Simulation summary

PtNiGe$_2$ (space group #11), +1.5% biaxial strain in the (001) plane / DFT-LDA / D(E) averaged from about 0.2 eV below to about 0.2 eV above E$_F$ 0.337 states/eV per atom
Mg₂Cd₂SSeTe₂ (space group Pmm2), under biaxial strain of +1% in the (001) plane / DFT (r2SCAN) / orientationally averaged effective hole mass (harmonic average) 0.373 m_e / strain energy 0.722 meV atom⁻¹ / average of the two in-plane principal stresses (tension taken as positive) 0.417 GPa
Sn4SiGe5 (space group Imm2) / PET-OMAD-S (machine-learned potential) / cell volume per atom 27.0 Å^3/atom
WV3Si2Ge2 (space group Pm), +1.5% shear strain between [010] and [100] / rSCAN / D(E) averaged from about 0.2 eV below to about 0.2 eV above E$_F$ 0.584 states/eV per atom
HfPtSe$_4$ (space group #10), +1% biaxial strain in the (100) plane / r2SCAN+D3(BJ) / unit-cell parameter a 6.012 Å / b-axis lattice constant 3.779 Å / lattice constant c 6.256 Å / D$_{calc}$ 8.058 g/cm3 / mean nearest-neighbour distance 2.570 Å / shortest Hf nearest-neighbour distance 2.662 Å
MgTiS$_3$ (space group #1) / MACE-MPA-0 (machine-learned potential) / formation energy per atom -1.23 eV per atom
Li$_2$AuGe (space group #216), on the lattice of Li2AuSn / WC / theoretical electronic band gap 0.00 eV
In$_2$GaAsSb$_2$ (space group #156), at 3 GPa / RPBE (remark: without LO-TO splitting) / ω$_{max}$(Γ) 211 cm⁻¹
Al / CHGNet 0.3.0 (machine-learned potential) / cell volume per atom 16.5 Å^3/atom [experiment: volume = 16.41 Å³/atom (diffraction)]
InTe (space group #194) / PBE+D3(BJ) / B$_0$ 23 GPa [experiment: InTe (I4/mcm): bulk modulus = 28.7 GPa (high-pressure diffraction)]
InSbSe2Te (space group R3m), on the lattice of BiSbSe2Te / PBE+D3(BJ) / mean nearest-neighbour distance 2.845 Å / avg. NN distance at the In site (6 neighbors) 2.929 Å
β-AgI (space group #186) / MACE-MPA-0+D3(BJ) (machine-learned potential) (remark: without LO-TO splitting) / ω$_{max}$(Γ) 125 cm⁻¹ [experiment: AgI (P63mc): highest zone-centre phonon = 112 cm⁻¹ (nanostructure, Raman scattering)]
monoclinic Cr$_3$Se$_4$, +1% uniaxial strain along [010] / DFT-LDA / D(E) averaged from about 0.2 eV below to about 0.2 eV above E$_F$ 0.423 states/eV per atom / spin polarization around the Fermi energy 21.19 % / largest single-site spin moment (m$_{max}$) 3.378 μB / strain energy 0.614 meV atom⁻¹ / uniaxial stress (+ tensile, − compressive) 1.069 GPa [experiment: unstrained Cr3Se4 (C2/m): ordered moment = 4 μB (for Cr, 4.2 K, Cr I site)]
Ta (space group Im-3m) / SevenNet-0 (machine-learned potential) / cell volume per atom 18.3 Å^3/atom [experiment: volume = 18.01 Å³/atom (diffraction)]
GeSc$_2$Se$_2$Te$_2$ (space group #119), +0.8% biaxial strain in the (001) plane / hybrid DFT (HSE06) (remark: doubtful: the step to a band edge, which was taken from another method's bands, may not hold here) / theoretical electronic band gap 0.72 eV
CoFeF$_4$ (space group #65) / DFT (PBE) / net spin moment 0.22 μ_B/atom
AgLiH$_2$O$_2$ (space group #6), at 12 GPa / DFT (PBEsol) / cell volume per atom 8.3 Å^3/atom
hcp Mg (space group #194), -2% biaxial strain in the (0001) plane / DFT (PBEsol) / lattice strain perpendicular to the (0001) planes 1.183 %
TiWCo$_6$ (space group #123) / EAM (force field) / c$_{44}$ 104.4 GPa / Hill-averaged Poisson ratio 0.374 / polycrystalline P-wave velocity 4.884 km/s / polycrystalline shear wave velocity 2.191 km/s / θ$_D$ from elastic constants 317.1 K
HfTiAg (space group #107), -1% biaxial strain in the (100) plane / DFT (PBEsol) / cell volume per atom 18.0 Å^3/atom
NbPt2Si3 (space group Pmc21) / PET-OMAD-S (machine-learned potential) / G$_{VRH}$ 88.39 GPa / VRH Young's modulus 228.2 GPa / Hill-averaged Poisson ratio 0.291 / polycrystalline P-wave velocity 5.361 km/s / polycrystalline shear wave velocity 2.911 km/s / θ$_D$ from elastic constants 391.6 K
TaIrO4 (space group P21/c), at 15 GPa / r2SCAN+D3(BJ)-ATM (remark: doubtful) / orientationally averaged effective hole mass (harmonic average) 1.103 m_e
LiVF3 (space group R-3), +0.5% biaxial strain in the (0001) plane / DFT (PBEsol) (remark: doubtful) / electron effective mass 4.53 m_e
W$_2$Ti$_2$C$_3$Si (space group #164), +3.6% shear strain between [11-20] and [1-100] / PET-OMAD-S (machine-learned potential) / strain energy 5.635 meV atom⁻¹ / shear stress τ 4.447 GPa
SiO2 (space group I41/amd) / revPBE+D3(BJ) (remark: doubtful: it includes the strain energy of another functional's geometry) / structural energy difference relative to the P41212 form 119.3 meV atom⁻¹
cation-ordered wurtzite Zn$_3$WN$_4$, -3.6% biaxial strain in the (100) plane, other dimensions held / DFT (PBEsol) / orientationally averaged effective hole mass (harmonic average) 1.368 m_e / strain energy 39.15 meV atom⁻¹ / average of the two in-plane principal stresses (tension taken as positive) -15.23 GPa
Sn$_2$NCl (space group #115) / DFT (PBEsol) / D(E) averaged from about 0.2 eV below to about 0.2 eV above E$_F$ 0.293 states/eV per atom / average electron speed at the Fermi level 4.187 10⁵ m/s
In$_3$Ga$_2$N$_2$As$_3$ (space group #160) / SevenNet-0 (machine-learned potential) (remark: without LO-TO splitting) / ω$_{max}$(Γ) 495 cm⁻¹
ZnO, +2% uniaxial strain along [11-20] / GW (G0W0 from PBE) / theoretical electronic band gap 1.74 eV [experiment: unstrained ZnO (P63mc): band gap = 3.35 eV (300 K)]
ScNi$_5$ (space group #191), -0.8% uniaxial strain along [0001] / DFT (PBE) / cell volume per atom 12.8 Å^3/atom [experiment: unstrained ScNi5 (P6/mmm): volume = 12.34 Å³/atom (diffraction)]
In$_2$GaAlSb$_4$ (space group #156) / DFT (PBE) / cell volume per atom 33.2 Å^3/atom
PdCo3 (space group R-3m), -1.5% biaxial strain in the (0001) plane / WC / D(E) averaged from about 0.2 eV below to about 0.2 eV above E$_F$ 1.130 states/eV per atom / average electron speed at the Fermi level 2.977 10⁵ m/s / spin polarization around the Fermi energy -69.89 % / largest single-site spin moment (m$_{max}$) 1.793 μB